Calculated properties

## Cd4HfSnO8 (space group P2/m), under biaxial strain of -0.5% in the (010) plane
DFT-PBEsol results
remark: doubtful
directionally averaged hole effective mass (harmonic mean): 1.719 m_e

## SiGe (space group Pmma)
DFT-PBE results
remark: doubtful: the gap is so narrow that the bands may be inverted
directionally averaged hole effective mass (harmonic mean): 0.126 m_e

## BaSrTi2O6 (BST50) (space group P4/mmm), +3% (001) biaxial strain, out-of-plane dimension fixed
DFT (LDA) results
remark: doubtful
directionally averaged hole effective mass (harmonic mean): 1.165 m_e

## AlInN2 (space group Cm), on the lattice of InGaN2
DFT-PBE results
directionally averaged hole effective mass (harmonic mean): 0.319 m_e

## Mg3Zn5O8 (space group Pm)
DFT-PBE results
remark: doubtful: the differences between the cells may be largely numerical noise or rounding
directionally averaged hole effective mass (harmonic mean): 0.765 m_e

## Cs2RbTaO8 (space group I-42m)
DFT (LDA) results
remark: doubtful
directionally averaged hole effective mass (harmonic mean): 5.657 m_e

## H3AlO3 (space group P212121), +2% biaxial strain in the (001) plane, other dimensions held
DFT-PBE results
remark: doubtful
directionally averaged hole effective mass (harmonic mean): 4.572 m_e

## InGaAl2Sb4 (space group P1), P1 order with 58% unlike pairs
DFT-PBE results
directionally averaged hole effective mass (harmonic mean): 0.099 m_e

## CrO (chromium monoxide) (space group P42/mmc), under biaxial strain of +0.8% in the (001) plane
DFT-r2SCAN results
remark: doubtful
directionally averaged hole effective mass (harmonic mean): 4.399 m_e

## In5GaAs2P4 (space group P1)
DFT-PBEsol results
directionally averaged hole effective mass (harmonic mean): 0.097 m_e

## NaBr (sodium bromide) (space group Pm-3m)
DFT-PBE results
directionally averaged hole effective mass (harmonic mean): 1.039 m_e

## 6H-silicon carbide, under biaxial strain of +1.5% in the (0001) plane
PBEsol+D3(BJ) results
directionally averaged hole effective mass (harmonic mean): 0.515 m_e
observed: SiC (6H, P63mc): hole mass = 1 m_e (p-type, Hall measurements)

## rhombohedral tungsten disulphide, under biaxial strain of -1.2% in the (0001) plane
MS2 results
directionally averaged hole effective mass (harmonic mean): 0.678 m_e
observed: WS2 (single layer, P63/mmc): hole mass = 0.4 m_e (monolayer, film, 110 K, ARPES)

## Mo2S3Se (space group P-3m1), +3% biaxial strain in the (0001) plane, other dimensions held
GFN1-xTB (tight binding) results
remark: doubtful: it relaxed to a cell whose proportions differ from the given one's by over 8%
directionally averaged hole effective mass (harmonic mean): 1.184 m_e
E_strained − E_unstrained: 17.94 meV atom⁻¹
mean in-plane stress σ_∥ (positive = tensile): 4.894 GPa

## Ba3HfTi2O9 (space group P4/mmm), under 6 GPa
DFT (LDA) results
remark: doubtful
directionally averaged hole effective mass (harmonic mean): 1.135 m_e

## SnSi3O8 (space group C2/m), +0.5% biaxial strain in the (100) plane
GLLB-SC results
directionally averaged hole effective mass (harmonic mean): 1.568 m_e

## W2TeO9 (space group Cmmm), +4.5% shear strain between [001] and [010]
DFT-PBE results
remark: doubtful
directionally averaged hole effective mass (harmonic mean): 1.677 m_e

## InGa3P4 (space group P3m1)
DFT-r2SCAN results
directionally averaged hole effective mass (harmonic mean): 0.353 m_e

## CaSnO2 (space group P4mm)
rev-vdW-DF2 results
remark: doubtful
directionally averaged hole effective mass (harmonic mean): 1.087 m_e

## In2Al3P2As3 (space group R3m), under biaxial strain of -0.5% in the (11-20) plane
DFT-PBEsol results
directionally averaged hole effective mass (harmonic mean): 0.224 m_e
E_strained − E_unstrained: 0.531 meV atom⁻¹
mean in-plane stress σ_∥ (positive = tensile): -0.696 GPa

## WSSe (space group Cm), +1.5% [010] uniaxial strain
PBE+D3(BJ) results
directionally averaged hole effective mass (harmonic mean): 0.716 m_e
E_strained − E_unstrained: 2.660 meV atom⁻¹
σ (uniaxial, tension positive): 2.986 GPa

## Li4TiCO6 (space group C2), under biaxial strain of -1% in the (001) plane
DFT-r2SCAN results
directionally averaged hole effective mass (harmonic mean): 2.122 m_e
E_strained − E_unstrained: 0.815 meV atom⁻¹
mean in-plane stress σ_∥ (positive = tensile): -1.332 GPa

## Sr2HgGa2O6 (space group R-3m), keeping the Ba2HgGa2O6 lattice
DFT-PBEsol results
remark: doubtful
directionally averaged hole effective mass (harmonic mean): 1.290 m_e

## Li4MoCrO8 (space group Amm2)
DFT-PBEsol results
directionally averaged hole effective mass (harmonic mean): 2.514 m_e